formula; symmetry; case; method; result; observed
rock-salt TmTe; Fm-3m; 4f electrons in the valence; r²SCAN0; spin magnetic moment of Tm 1.02 μB; -
Na₂SiO₃; Cmc2₁, #36; -; GGA-PBEsol; average volume per atom 13 Å3/atom; volume = 12.58 Å³/atom (diffraction)
FeAl2O4; Fd-3m; -; B3LYP; unit-cell edge length a 8.192 angstrom; a = 8.12 Å (H1_1 (spinel type), diffraction)
rock salt SmS; -; explicit 4f valence electrons; DFT-LDA; incompressibility 73 GPa; bulk modulus = 47.5 GPa (approximate value)